First-principles data

compound  space group  method  volume [Å³ per atom]  observed
beta-SrSi2  I41/amd  PBE  23.0  volume = 22.63 Å³/atom (diffraction)